r²SCAN predicts that HfZrC2 (space group Pmmn) has a calculated band gap of 0.00 eV.
LDA predicts that Ag<sub>2</sub>CdSiSeTe<sub>3</sub> (space group Cm, no. 8) (biaxially strained by -2.4% in the (100) plane) has a calculated band gap of 0.18 eV.
r2SCAN+SOC predicts that LaCo<sub>2</sub>SiGe (space group I4mm, no. 107) has a calculated band gap of 0.00 eV.
GGA-PBEsol gives CaMg<sub>2</sub>CdO<sub>4</sub> (space group Cmmm, no. 65) (biaxially strained by -1.5% in the (001) plane) a calculated band gap of 2.26 eV.
DD-r2SCANH gives Be<sub>2</sub>CuGaTe<sub>4</sub> (space group I-42m, no. 121) a calculated band gap of 1.69 eV.
HSE gives MgNi<sub>3</sub>B (space group Pm-3m, no. 221) a calculated band gap of 0.00 eV.
RS-DDH+SOC gives MgIn<sub>2</sub>Se<sub>4</sub> (magnesium indium selenide) (space group P-42m, no. 111) a calculated band gap of 2.13 eV.
HSE gives ordered In<sub>0.2</sub>Ga<sub>0.2</sub>Al<sub>0.6</sub>N (space group R3m, no. 160) a calculated band gap of 2.26 eV.
DD-r2SCANH predicts that H<sub>2</sub>HgNCl (space group Pmma, no. 51) (-1% uniaxial strain parallel to [010]) has a calculated band gap of 5.01 eV.
HISS gives NiO<sub>2</sub>F<sub>2</sub> (space group P-1, no. 2) (+1.2% uniaxial strain parallel to [010]) a calculated band gap of 2.61 eV.
HSE predicts that ordered In<sub>0.5</sub>Ga<sub>0.5</sub>P<sub>0.5</sub>Sb<sub>0.5</sub> (space group P3m1, no. 156) (in the unit cell of InGaAsSb) has a calculated band gap of 0.00 eV.
In experiments on ZrSSe (alloy, P-3m1), the band gap is 1.32 eV (optical absorption). rVV10 predicts that ZrSSe (space group P21/m) has a calculated band gap of 0.49 eV.
PBEsol+DMFT gives ZrV<sub>2</sub>S<sub>4</sub>Se<sub>2</sub> (space group P-3m1, no. 164) (-2.25% biaxial strain in (0001), no Poisson relaxation) a calculated band gap of 0.00 eV.
AM05 gives RhAl4 (space group R-3m) a calculated band gap of 0.00 eV.
WC gives ordered SrHf<sub>0.5</sub>Zr<sub>0.5</sub>O<sub>3</sub> (space group I4/m, no. 87) a calculated band gap of 3.84 eV.
PBEsol+DMFT predicts that FeNi<sub>2</sub>Te<sub>4</sub> (space group C2/m, no. 12) has a calculated band gap of 0.00 eV.
HSE gives La3YSc4Sb4 (space group I4mm) (+3.6% shear strain between [001] and [100]) a calculated band gap of 0.00 eV.
Measurements on unstrained SnO (P4/nmm) find a band gap of 0.7 eV (indirect, approximate). r2SCAN+rVV10 predicts that SnO (space group Pmn21) (+0.75% shear strain between [100] and [010]) has a calculated band gap of 1.66 eV.
HISS predicts that PNO<sub>2</sub>F<sub>6</sub> (space group C2/m, no. 12) (pressurized to 1 GPa) has a calculated band gap of 7.00 eV.
HSE predicts that CaPdSb2O6 (space group R3) (on the lattice of CaPdBi2O6) has a calculated band gap of 2.01 eV.
HSE gives LiAuH2 (space group R-3m) (-3% uniaxial strain along [11-20], other dimensions held) a calculated band gap of 0.61 eV.
HSE gives Rb<sub>2</sub>VI<sub>3</sub>F (space group Immm, no. 71) (in the unit cell of K<sub>2</sub>VI<sub>3</sub>F) a calculated band gap of 2.80 eV.
HSE predicts that Sr<sub>4</sub>PbSe<sub>5</sub> (space group I4/m, no. 87) has a calculated band gap of 2.76 eV.
In the lab, unstrained NbS2 (P63/mmc) shows a band gap of 0 eV (a metal, no gap). r2SCAN+D3(BJ) gives 2H-niobium(IV) sulfide (under +6.75% shear between [1-100] and [0001]) a calculated band gap of 0.00 eV.